First-principles data

At the HSE06 level, a (101)-oriented surface of TaNb4Ga3 (I4/mcm) (11.3 Å thin film) shows a calculated band gap of 0.00 eV.

According to HSE06, a (100)-oriented surface of Cd4AsSe2I (I-42m) (12.4 Å thin film) has a calculated band gap of 1.78 eV.

At the HSEsol level, Sb8TeSe2 (C2/m) shows a calculated band gap of 0.00 eV.

At the PBEsol level, Ca4Sn2S3O5 (Pm) shows a calculated band gap of 0.78 eV.

According to HSE06, LaY3N4 (Pm-3m) has a calculated band gap of 0.65 eV.

At the HSEsol level, a (11-20)-oriented surface of TaAlN2 (P3m1) (7.8 Å thin film) shows a calculated band gap of 0.00 eV.

At the rev-vdW-DF2 level, a sheet of InSbSe (Cm) (1 layer) shows a calculated band gap of 1.32 eV.

At the r²SCAN level, a (110)-oriented surface of NaCl-type PuTe (6.5 Å thin film) shows a calculated band gap of 0.00 eV.

According to HSE12s, a (100)-cut slab of CeCu2Si2 (around 8 angstroms thick, outermost cerium swapped out for yttrium) has a calculated band gap of 0.00 eV.

According to LDA (VWN), LaAt3 (Cmcm) has a calculated band gap of 1.41 eV.

According to PBEsol+DMFT, Hf2Ru (I4/mmm) has a calculated band gap of 0.00 eV.

At the HSE06 level, a (100)-oriented surface of Sr3SiCl2 (Immm) (12.2 Å thin film) shows a calculated band gap of 0.58 eV.

According to PBEsol, a (100)-oriented surface of Ta6Nb5 (C2/m) (5.9 Å thin film) has a calculated band gap of 0.00 eV.

According to PBEsol, Pt5Cu (Pm) has a calculated band gap of 0.00 eV.

According to HSE06, CoIrPt2Si2 (P-4m2) has a calculated band gap of 0.00 eV.

According to r²SCAN, a (010)-oriented surface of Ag2H2F5 (Immm) (4.8 Å thin film) has a calculated band gap of 0.00 eV.

According to HSE06, PdSi2 (Pnnm) has a calculated band gap of 0.00 eV.

According to HSE06, YBiV2O8 (I-4m2) has a calculated band gap of 4.14 eV. When Bi0.5Y0.5VO4 (alloy, I41/amd) is measured, the band gap is 2.7 eV (diffuse reflectance onset).

According to PBEsol, Ga7FeN (I4mm) has a calculated band gap of 0.00 eV.

According to PBEsol, a (10-10)-oriented surface of MgScS2 (R-3m) (10.4 Å thin film) has a calculated band gap of 0.00 eV.

At the HSE06 level, a (110)-oriented surface of Ti2RuNiSb2 (I-42d) (8.5 Å thin film) shows a calculated band gap of 0.70 eV.

At the HSEsol level, the (100) surface of CaScPt2Al (I-4m2) (8.3 Å film) shows a calculated band gap of 0.00 eV.

According to r²SCAN, In2ZrTiF10 (Cm) has a calculated band gap of 1.67 eV.

According to HSE06, BaLaAsSe (R3m) has a calculated band gap of 1.27 eV.